[MACE-MPA-0 (machine-learned potential)] scandium hafnium nitride Sc2Hf2N3 (No. 12): VRH shear modulus G = 107.6 GPa, Hill-averaged Young's modulus = 267.9 GPa, Voigt-Reuss-Hill Poisson ratio ν_VRH = 0.244, isotropic aggregate VP = 6.035 km s⁻¹, isotropic aggregate VS = 3.511 km s⁻¹, Debye temperature (elastic) = 489.7 K
[PET-OMAD-S (machine-learned potential)] InGa3Al4N6P2 (Cm): VRH shear modulus G = 72.49 GPa, Hill-averaged Young's modulus = 185.9 GPa, highest Γ-point phonon frequency of the simulation cell = 613.3 cm-1, enthalpy of mixing ΔH_mix from the Cmm2 end members Ga2Al2N3P and In2Al2N3P = 15.29 meV atom⁻¹, Voigt-Reuss-Hill Poisson ratio ν_VRH = 0.282, HV (empirical estimate) = 10.95 GPa
[MACE-MPA-0 (machine-learned potential)] Pt3NiAl4 intermetallic (No. 123) (remark: doubtful: it relaxed to a cell whose proportions differ from the given one's by over 8%): VRH shear modulus G = 58.08 GPa, Hill-averaged Young's modulus = 159.0 GPa, elastic stiffness c11 = 257.4 GPa, elastic stiffness c12 = 156.2 GPa, elastic stiffness c13 = 183.2 GPa, elastic stiffness c33 = 258.9 GPa
[PET-MAD-S 1.6 (machine-learned potential)] Zr2AuAg intermetallic (No. 139): VRH shear modulus G = 31.11 GPa, Hill-averaged Young's modulus = 84.98 GPa, elastic stiffness c11 = 131.7 GPa, elastic stiffness c12 = 67.50 GPa, elastic stiffness c13 = 104.9 GPa, elastic stiffness c33 = 188.2 GPa
[MACE-MPA-0 (machine-learned potential)] Ti3Pt intermetallic (No. 223): VRH shear modulus G = 69.65 GPa, Hill-averaged Young's modulus = 185.9 GPa, elastic stiffness c11 = 263.2 GPa, elastic stiffness c12 = 148.8 GPa, elastic stiffness c44 = 79.44 GPa, Voigt-Reuss-Hill Poisson ratio ν_VRH = 0.334
[PET-OMat-S (machine-learned potential)] MoCo3Si2Ge2 (No. 1): VRH shear modulus G = 73.78 GPa, Hill-averaged Young's modulus = 192.4 GPa, highest Γ-point phonon frequency of the simulation cell = 409.1 cm-1, enthalpy of mixing ΔH_mix from the R3 end members MoCo3Si4 and MoCo3Ge4 = 11.88 meV atom⁻¹, Voigt-Reuss-Hill Poisson ratio ν_VRH = 0.304, isotropic aggregate VP = 5.846 km s⁻¹
[Stillinger-Weber (force field)] Zn4SSeTe2 (No. 38): VRH shear modulus G = 32.84 GPa, Hill-averaged Young's modulus = 86.91 GPa, highest Γ-point phonon frequency of the simulation cell = 415.6 cm-1, Voigt-Reuss-Hill Poisson ratio ν_VRH = 0.323, isotropic aggregate VP = 4.905 km s⁻¹, isotropic aggregate VS = 2.506 km s⁻¹
[MACE-MPA-0 (machine-learned potential)] CsLiSeO4 (No. 216): VRH shear modulus G = 12.66 GPa, Hill-averaged Young's modulus = 32.91 GPa, elastic stiffness c11 = 35.85 GPa, elastic stiffness c12 = 23.12 GPa, elastic stiffness c44 = 20.02 GPa, Voigt-Reuss-Hill Poisson ratio ν_VRH = 0.299
[EAM (force field)] PtCoCu2 intermetallic (No. 119): VRH shear modulus G = 54.13 GPa, Hill-averaged Young's modulus = 146.9 GPa, enthalpy of mixing ΔH_mix from the I4/mmm end members PtCu3 and PtCo3 = 1.359 meV atom⁻¹, Voigt-Reuss-Hill Poisson ratio ν_VRH = 0.357, isotropic aggregate VP = 4.269 km s⁻¹, isotropic aggregate VS = 2.014 km s⁻¹
[PET-OMAD-S (machine-learned potential)] MgRu2Ge2 (I4/mmm): VRH shear modulus G = 32.75 GPa, Hill-averaged Young's modulus = 90.64 GPa, elastic stiffness c11 = 187.8 GPa, elastic stiffness c12 = 96.58 GPa, elastic stiffness c13 = 104.5 GPa, elastic stiffness c33 = 183.8 GPa
[SevenNet-0 (machine-learned potential)] Zr3Ni4As2Sb2 (I-42m): VRH shear modulus G = 43.50 GPa, Hill-averaged Young's modulus = 116.1 GPa, elastic stiffness c11 = 194.6 GPa, elastic stiffness c12 = 83.22 GPa, elastic stiffness c13 = 82.27 GPa, elastic stiffness c33 = 171.7 GPa
[SevenNet-0 (machine-learned potential)] sodium scandium bismuth oxide NaScBi2O6 (No. 146): VRH shear modulus G = 37.95 GPa, Hill-averaged Young's modulus = 99.11 GPa, elastic stiffness c11 = 152.4 GPa, elastic stiffness c12 = 73.20 GPa, elastic stiffness c13 = 56.89 GPa, elastic stiffness c33 = 106.0 GPa
[PET-OMat-S (machine-learned potential)] RbK2TeH (P4/mmm): VRH shear modulus G = 7.90 GPa, Hill-averaged Young's modulus = 19.84 GPa, elastic stiffness c11 = 27.91 GPa, elastic stiffness c12 = 10.91 GPa, elastic stiffness c13 = 5.61 GPa, elastic stiffness c33 = 23.12 GPa
[PET-OMAD-S (machine-learned potential)] La2AlGa intermetallic (No. 63): VRH shear modulus G = 35.11 GPa, Hill-averaged Young's modulus = 87.63 GPa, highest Γ-point phonon frequency of the simulation cell = 318.9 cm-1, enthalpy of mixing ΔH_mix from the Cmcm end members LaAl and LaGa = -36.70 meV atom⁻¹, Voigt-Reuss-Hill Poisson ratio ν_VRH = 0.248, isotropic aggregate VP = 4.080 km s⁻¹
[PET-OMAD-S (machine-learned potential)] Y3Rh2AgIn3 intermetallic (No. 189): VRH shear modulus G = 30.92 GPa, Hill-averaged Young's modulus = 83.28 GPa, elastic stiffness c11 = 130.2 GPa, elastic stiffness c12 = 69.04 GPa, elastic stiffness c13 = 79.76 GPa, elastic stiffness c33 = 101.7 GPa
[DFT-PBEsol] In2AsSb (No. 26): VRH shear modulus G = 22.56 GPa, Hill-averaged Young's modulus = 58.56 GPa, Voigt-Reuss-Hill Poisson ratio ν_VRH = 0.298, HV (empirical estimate) = 3.406 GPa, isotropic aggregate VP = 3.725 km s⁻¹, isotropic aggregate VS = 1.998 km s⁻¹
[DFT-r2SCAN] aluminum indium gallium nitride Al2InGaN4 (No. 82): VRH shear modulus G = 103.0 GPa, Hill-averaged Young's modulus = 261.1 GPa, enthalpy of mixing ΔH_mix from the I-42m end members In3GaN4 and Al3GaN4 = 22.29 meV atom⁻¹, Voigt-Reuss-Hill Poisson ratio ν_VRH = 0.268, HV (empirical estimate) = 15.55 GPa, isotropic aggregate VP = 7.917 km s⁻¹
[PET-OMat-S (machine-learned potential)] Sn (No. 63): VRH shear modulus G = 15.78 GPa, Hill-averaged Young's modulus = 40.42 GPa, Voigt-Reuss-Hill Poisson ratio ν_VRH = 0.280, HV (empirical estimate) = 2.383 GPa, isotropic aggregate VP = 3.238 km s⁻¹, isotropic aggregate VS = 1.789 km s⁻¹; vs observed: Sn (I41/amd): Poisson's ratio = 0.33 (293 K, annealed), longitudinal speed of sound = 3.32 km/s (polycrystal, 295 K), transverse speed of sound = 1.67 km/s (293 K, isotropic solid); Sn (bct, I41/amd): Vickers hardness = 5 kgf/mm² (annealed); Sn (tetragonal, I41/amd): shear modulus = 20.38 GPa (polycrystal); Sn (β (tetragonal), I41/amd): Young's modulus = 44 GPa
[PET-OMat-S (machine-learned potential)] CsAuZnTe2 (Cmme): VRH shear modulus G = 6.67 GPa, Hill-averaged Young's modulus = 17.49 GPa, Voigt-Reuss-Hill Poisson ratio ν_VRH = 0.310
[PET-OMat-S (machine-learned potential)] CoPd7Pt intermetallic (No. 44): VRH shear modulus G = 54.62 GPa, Hill-averaged Young's modulus = 147.8 GPa, highest Γ-point phonon frequency of the simulation cell = 203.2 cm-1, Voigt-Reuss-Hill Poisson ratio ν_VRH = 0.353, isotropic aggregate VP = 4.411 km s⁻¹, isotropic aggregate VS = 2.102 km s⁻¹
[DFT-PBEsol] calcium palladium aluminum germanide Ca3PdAl3Ge2 (No. 189): VRH shear modulus G = 49.77 GPa, Hill-averaged Young's modulus = 121.2 GPa, elastic stiffness c11 = 121.3 GPa, elastic stiffness c12 = 35.77 GPa, elastic stiffness c13 = 50.04 GPa, elastic stiffness c33 = 130.9 GPa
[PET-OMat-S (machine-learned potential)] Ba2CdAsP (No. 46): VRH shear modulus G = 14.78 GPa, Hill-averaged Young's modulus = 39.18 GPa, highest Γ-point phonon frequency of the simulation cell = 229.1 cm-1, enthalpy of mixing ΔH_mix from the Ibam end members Ba2CdAs2 and Ba2CdP2 = 1.743 meV atom⁻¹, Voigt-Reuss-Hill Poisson ratio ν_VRH = 0.325, isotropic aggregate VP = 3.368 km s⁻¹
[PET-OMat-S (machine-learned potential)] ZrTa3W8 (P3m1): VRH shear modulus G = 67.03 GPa, Hill-averaged Young's modulus = 182.9 GPa, highest Γ-point phonon frequency of the simulation cell = 278.2 cm-1, enthalpy of mixing ΔH_mix from the P63/mmc end members TaW2 and ZrW2 = 1.236 meV atom⁻¹, Voigt-Reuss-Hill Poisson ratio ν_VRH = 0.364, isotropic aggregate VP = 4.387 km s⁻¹
[DFT-r2SCAN] ZrAuAl intermetallic (No. 216): VRH shear modulus G = 60.11 GPa, Hill-averaged Young's modulus = 155.8 GPa, elastic stiffness c11 = 193.6 GPa, elastic stiffness c12 = 94.42 GPa, elastic stiffness c44 = 68.34 GPa, Voigt-Reuss-Hill Poisson ratio ν_VRH = 0.296
[DFT-PBEsol] BiSb7 (R3m): VRH shear modulus G = 24.99 GPa, Hill-averaged Young's modulus = 62.79 GPa, highest Γ-point phonon frequency of the simulation cell = 142.7 cm-1, alloy formation energy referenced to the R-3m phases of bismuth and antimony = 3.290 meV atom⁻¹, Voigt-Reuss-Hill Poisson ratio ν_VRH = 0.256, isotropic aggregate VP = 3.260 km s⁻¹
[MACE-MPA-0 (machine-learned potential)] barium iron tin oxide Ba3FeSn2O9 (No. 164): VRH shear modulus G = 65.42 GPa, Hill-averaged Young's modulus = 166.3 GPa, elastic stiffness c11 = 210.5 GPa, elastic stiffness c12 = 77.92 GPa, elastic stiffness c13 = 74.45 GPa, elastic stiffness c33 = 216.3 GPa
[rVV10] TaW3Se7Te (P3m1): VRH shear modulus G = 26.09 GPa, Hill-averaged Young's modulus = 65.78 GPa, elastic stiffness c11 = 130.3 GPa, elastic stiffness c12 = 39.13 GPa, elastic stiffness c13 = 14.86 GPa, elastic stiffness c33 = 56.63 GPa
[PET-OMat-S (machine-learned potential)] Nb2VSi2 (P4/mbm): VRH shear modulus G = 110.2 GPa, Hill-averaged Young's modulus = 276.5 GPa, elastic stiffness c11 = 307.8 GPa, elastic stiffness c12 = 131.0 GPa, elastic stiffness c13 = 128.9 GPa, elastic stiffness c33 = 295.0 GPa
[EAM (force field)] Ni8Al (I4/mmm): VRH shear modulus G = 75.57 GPa, Hill-averaged Young's modulus = 198.4 GPa, elastic stiffness c11 = 314.0 GPa, elastic stiffness c12 = 62.33 GPa, elastic stiffness c13 = 153.9 GPa, elastic stiffness c33 = 223.3 GPa
[SevenNet-0 (machine-learned potential)] YAgS2 (P2/m): VRH shear modulus G = 14.45 GPa, Hill-averaged Young's modulus = 39.46 GPa, Voigt-Reuss-Hill Poisson ratio ν_VRH = 0.365, isotropic aggregate VP = 3.868 km s⁻¹, isotropic aggregate VS = 1.783 km s⁻¹, Debye temperature (elastic) = 207.8 K
[PET-OMat-S (machine-learned potential)] hafnium tantalum silicide HfTaSi (No. 46): VRH shear modulus G = 102.9 GPa, Hill-averaged Young's modulus = 257.0 GPa, Voigt-Reuss-Hill Poisson ratio ν_VRH = 0.249, isotropic aggregate VP = 4.981 km s⁻¹, isotropic aggregate VS = 2.880 km s⁻¹, Debye temperature (elastic) = 368.1 K
[PET-MAD-S 1.6 (machine-learned potential)] CsRb2Ag3BiSb (No. 160): VRH shear modulus G = 8.38 GPa, Hill-averaged Young's modulus = 21.60 GPa, highest Γ-point phonon frequency of the simulation cell = 183.9 cm-1, enthalpy of mixing ΔH_mix from the R-3m end members CsRb2Ag3Bi2 and CsRb2Ag3Sb2 = -0.229 meV atom⁻¹, Voigt-Reuss-Hill Poisson ratio ν_VRH = 0.290, isotropic aggregate VP = 2.250 km s⁻¹